First-principles data

Crystal & Symmetry & Case & Method & Remark & Result & measured \\
\hline
Cu2NiLa & R3m, no. 160 & - & HSE06 & - & lowest optical phonon at the zone centre (negative if imaginary) 63.23 cm⁻¹ & - \\
ScLiGa2 & R-3m & - & r2SCAN & - & formation energy -0.48 eV/atom & - \\
AuKBaF6 & C2, no. 5 & - & r²SCAN-L & doubtful: it includes the strain energy of another functional's geometry & formation energy -2.42 eV/atom & - \\
Sn3STe3Se2 & P1, no. 1 & - & LDA & - & volume 26.6 Å³/atom & - \\
Sr4GeSe5 & I4, no. 79 & - & PBEsol & - & lowest optical phonon at the zone centre (negative if imaginary) 48.36 cm⁻¹; mean electronic relative permittivity 6.598; long-wavelength refractive index (mean over directions) 2.569; birefringence (extraordinary less ordinary index) -0.068 & - \\
La2Sc2Sn2N & I4/mmm & - & PBEsol & - & density of states within about 0.2 eV of the Fermi level 0.856 states/eV per atom; shear modulus (Hill average) 45.11 GPa; Young's modulus (Hill average) 113.3 GPa; elastic constant C11 146.7 GPa; elastic constant C12 62.73 GPa; elastic constant C13 33.94 GPa & - \\
antifluorite Na2S & - & - & PBEsol & - & formation energy -1.07 eV/atom & formation enthalpy = -365 kJ/mol (298 K, thermochemical tables) \\
D022 TaPd3 & I4/mmm & -1.5% biaxial strain in the (001) plane & HSE06 & without LO-TO splitting & highest zone-center phonon 235 cm-1 & - \\
FeSi-type RhGe & - & - & LDA (VWN) & - & calculated band gap 0.00 eV & band gap = 0 eV (a metal, no gap) \\
TaOBr2I & C2/m, no. 12 & - & SevenNet-l3i5+D3(BJ) (machine-learned potential) & - & bulk modulus 23 GPa & - \\
CdMg3S3Se & Cm, no. 8 & - & PET-OMAD-S (machine-learned potential) & - & transverse speed of sound in a polycrystal 2.200 km/s; elastic Debye temperature 256.3 K & - \\
Sc2C3N6 & C2/m, no. 12 & - & PBEsol & - & formation energy -0.73 eV/atom & - \\
Cu2RhW & P4/mmm, no. 123 & - & WC & - & volume 13.3 Å³/atom & - \\
Ti2Ba3O7 & Fmm2, no. 42 & - & r2SCAN & - & static dielectric constant 36.1 & - \\
RuTi3 & P4/mmm, no. 123 & - & r2SCAN & - & resistivity times mean free path, ρλ (in the basal plane) 7.565 10⁻¹⁶ Ω m²; resistivity times mean free path, ρλ (along c) 12.49 10⁻¹⁶ Ω m²; energy relative to the Immm structure 46.01 meV/atom & - \\
CGe2Si5 & I-42m, no. 121 & shear strain of +0.75% between the [110] and [001] directions & GFN1-xTB (tight binding) & - & calculated smallest direct gap 0.592 eV & - \\
Al2Ba2Se5 & P-3m1, no. 164 & - & vdW-DF3-opt1 & - & shear modulus (Hill average) 10.30 GPa; Young's modulus (Hill average) 28.65 GPa; elastic constant C11 45.17 GPa; elastic constant C12 39.53 GPa; elastic constant C13 38.74 GPa & - \\
AlIn2Ga2N5 & R-3m, no. 166 & - & HSE06 & - & formation energy -0.09 eV/atom & - \\
ZnMgTe2 & P-4m2, no. 115 & under biaxial strain of +1% in the (100) plane & r2SCAN & - & energy relative to the unstrained cell 1.535 meV/atom; mean in-plane stress, positive in tension 0.813 GPa & - \\
Co3Si2 & R-3m & - & PBEsol & - & magnetic moment 0.13 μB/atom & - \\
Ca2BaAs2 & P-3m1, no. 164 & - & WC & - & calculated band gap 1.37 eV & - \\
AlGa2P2As & P3m1, no. 156 & under biaxial strain of +2.4% in the (0001) plane & r²SCAN+D3(BJ) & - & volume 21.8 Å³/atom & - \\
AgGaTe2 & P-4m2 & - & PET-OMAD-S (machine-learned potential) & - & elastic constant C44 24.36 GPa; Poisson's ratio (Hill average) 0.336; longitudinal speed of sound in a polycrystal 3.426 km/s; transverse speed of sound in a polycrystal 1.704 km/s; elastic Debye temperature 183.0 K & AgGaTe2 (I-42d): longitudinal speed of sound = 2.99 km/s; AgGaTe2 (chalcopyrite, I-42d): Debye temperature = 212 K \\
Pd3TiSc2 & Cmmm, no. 65 & - & HSE03 & - & calculated band gap 0.00 eV & - \\
Ga4Ti2La & I4/mmm, no. 139 & - & SOGGA & - & formation energy -0.55 eV/atom & - \\
Ba4SrTe5 & R-3m & - & r²SCAN+D3(BJ) & - & volume 41.9 Å³/atom & - \\
NbBaSbO6 & Cm, no. 8 & - & r2SCAN & - & mean distance from Nb to its 6 nearest neighbours 2.020 Å; mean distance from Sb to its 6 nearest neighbours 2.006 Å & - \\
BiSbO4 & P1, no. 1 & - & HSE06 & doubtful: it includes the strain energy of another functional's geometry & energy of mixing from BiO2 and SbO2 in the C2/c structure -2.386 meV/atom & - \\
Cu2CdO3 & Pmmn, no. 59 & - & r2SCAN & - & density 6.750 g/cm³; mean distance to the nearest neighbour 1.939 Å; lattice constant a 3.989 Å; lattice constant b 9.892 Å; mean distance from Cd to its 6 nearest neighbours 2.369 Å & - \\
Mn2Sr2OTe2F2 & I4/mmm, no. 139 & under uniaxial strain of -1.5% in the [110] direction & HSE06 & - & mean transverse strain 0.501 % & - \\
GaAuSe2 & I-42m, no. 121 & - & PBEsol & - & formation energy -0.31 eV/atom & - \\
Sc2SnGeO7 & Cm & - & HSE06+BSE & - & binding energy of the lowest direct exciton 0.595 eV; energy of the lowest bright exciton 4.963 eV; refractive index at 589 nm with excitons 1.986 & - \\